Calculated properties

DFT (PBEsol) predicts that the (1 1 0) facet of pyrite-type ZnSe2 in Pa-3 (d_slab = 8.8 Å) has a CBM depth below vacuum of 4.3 eV. MACE-MPA-0 (machine-learned potential) predicts that SrPb2MgNb2O9 in P-3m1 has a highest zone-center phonon frequency of the computed cell of 779.9 cm^-1. DFT (PBE) predicts that the (1 1 1) facet of Cu3Ni in Pm-3m (d_slab = 8.2 Å) has a WF of 4.7 eV. DFT-LDA predicts that N substituting for O in BeO in P42/mnm (12.5% N) has a calculated widest DOS gap near the Fermi level E_F of 5.380 eV and a calculated energy separation between the highest filled and lowest empty states of 0.000 eV. Experimentally, undoped BeO (wurtzite, P63mc) has a band gap of 10.63 eV (77 K, direct). PET-OMat-S (machine-learned potential) gives the (0 1 0) facet of Ni2GaAs in Pmc21 (d_slab = 17.0 Å) an E_surf of 1.3 J/m2. r2SCAN meta-GGA predicts that the (1 0 0) facet of TiMo in Cmmm (d_slab = 7.8 Å) has a density of states within about 0.2 eV of the Fermi energy of 1.166 states/eV per atom. HSE06 hybrid DFT gives a neutral Br interstitial in CsBr in I4/mmm (under -1.5% of biaxial strain in the (001) plane, 32-atom cell) a calculated widest DOS gap near the Fermi level E_F of 4.143 eV, a calculated energy separation between the highest filled and lowest empty states of 0.777 eV, a net spin magnetization integrated over the cell of 1 μ_B and a largest on-site spin moment of 0.414 μ_B. In experiments on undoped CsBr (Pm-3m), the band gap is 7.3 eV. DFT (PBEsol) predicts that Al3VO6 in R-3 has a cell volume per atom of 9 A^3/atom. DFT (PBE) gives a (110) film of Ta (about 9 Å thick, with Nb for the outermost Ta) a calculated band gap of 0.0 eV. r2SCAN meta-GGA gives the (1 0 0) facet of LaCo2Ge2 in I4/mmm (d_slab = 4.0 Å) (remark: doubtful) a density of states within about 0.2 eV of the Fermi energy of 1.091 states/eV per atom. r²SCAN+D3(BJ) gives HfTiSe4 in C2/m a cell volume per atom of 24 A^3/atom. DFT (PBE) predicts that zinc-blende AgBr has an extraordinary minus ordinary refractive index of 0.000. DFT (PBE) predicts that a neutral Hf vacancy (next to 2 C and 4 N) in Hf3ZrCN3 in I4mm (32-atom cell, from the pure elements) has a defect formation energy of 3.9 eV. SevenNet-0 (machine-learned potential) predicts that CsRbScInF6 in F-43m (remark: doubtful: the cell and its end members may not have kept one structure) has a Cs2ScInF6–Rb2ScInF6 mixing energy (Fm-3m endmembers as reference) of 0.285 meV atom⁻¹. DFT (PBEsol) predicts that a copper atom occupying a zinc lattice site (site 1 of 3) in MgCd3Zn4O8 in Cm (25% Cu doping) has a net spin magnetization integrated over the cell of 1 μ_B and a largest on-site spin moment of 0.554 μ_B. PET-OMat-S (machine-learned potential) predicts that TaVMo8Ge3Si3 in C2 has a transverse elastic wave velocity in the polycrystal of 3.461 km/s and a Debye temperature from elastic constants of 467.7 K. MACE-MPA-0+D3(BJ) (machine-learned potential) predicts that the neutral silicon vacancy in hexagonal WSi2 in P6222 (W-rich case, periodic cell with 27 atoms) has a defect formation energy of 1.0 eV. DFT-LDA gives TaW5 in P2/m a shortest interatomic distance of 2.687 Å. DFT (PBEsol) gives Hf2PbSi3N8 in C2 a cell volume per atom of 12 A^3/atom. DFT-LDA gives the (11-20) surface of GaAlP2 in P3m1 (11.5 Å film) a CBM depth below vacuum of 4.3 eV. PET-OMat-S (machine-learned potential) gives the neutral silicon vacancy (next to 4 Si) in CSi3 in R3m (Si-rich case, periodic cell with 28 atoms) a defect formation energy of -0.4 eV. r2SCAN meta-GGA gives the (0 1 0) facet of HfZr5N6 in C2/m (d_slab = 4.8 Å) a density of states within about 0.2 eV of the Fermi energy of 0.638 states/eV per atom. DFT (PBEsol) predicts that SnSi5 in P3m1 has a formation energy of 0.1 eV atom⁻¹. PET-OMat-S (machine-learned potential) predicts that ordered MnSb0.25As0.75 in P-6m2 has a polycrystalline shear modulus in the Voigt-Reuss-Hill approximation of 35.44 GPa, an E_VRH of 86.18 GPa, a highest zone-center phonon frequency of the computed cell of 248.9 cm^-1, a Poisson's ratio (Voigt–Reuss–Hill average) of 0.216, a polycrystalline longitudinal elastic wave velocity v_l of 3.785 km/s and a transverse elastic wave velocity in the polycrystal of 2.279 km/s. DFT-LDA gives a silicon atom occupying a boron lattice site in GaAl2BP4 in Pmm2 (1 in every 4 substituted) (remark: doubtful) a substitutional energy of -0.6 eV. DFT (PBE) predicts that the (1 0 0) facet of GeSc2Se2Te2 in Imm2 (d_slab = 5.6 Å) has an IP of 4.7 eV. DFT (PBE) gives LuF3 in P-3m1 a lattice parameter a of 3.926 Å, a unit-cell parameter c of 4.315 Å, a ρ_calc of 6.689 g cm⁻³, an average nearest-neighbor distance ⟨d_NN⟩ of 2.235 Å and a shortest interatomic distance of 2.157 Å. Experimentally, LuF3 (Pnma) has a density of 8.3 g/cm³. DFT-LDA predicts that a neutral Ga vacancy (site 3 of 3) in In3Ga5As8 in Amm2 (32-atom cell) has a mean outward relaxation of the nearest neighbours around the defect of -0.279 Å and a maximum atomic displacement in the host lattice of 0.346 Å. r2SCAN meta-GGA predicts that the (1 0 0) facet of Rb2PdAgF6 in I4/mmm (d_slab = 12.2 Å) has a WF of 5.4 eV. DFT (PBE) gives BaSrF2Cl2 in Imma a ρ_calc of 4.120 g cm⁻³, an average nearest-neighbor distance ⟨d_NN⟩ of 2.768 Å, a lattice parameter a of 6.088 Å, a lattice parameter b of 6.140 Å, a unit-cell parameter c of 14.40 Å and a mean nearest-neighbour (NN) distance of barium for a coordination number of 4 of 2.693 Å. DFT (PBEsol) gives the (100) surface of ZnO in P42/mnm (8.3 Å film) an average nearest-neighbor distance ⟨d_NN⟩ of 1.892 Å, a z_max − z_min of the slab's atomic positions of 6.092 Å and a shortest interatomic distance of 1.849 Å. r²SCAN+rVV10 predicts that Ni2Al5 in P63/mmc (remark: doubtful: it includes the strain energy of another functional's geometry) has a formation energy of -0.4 eV atom⁻¹.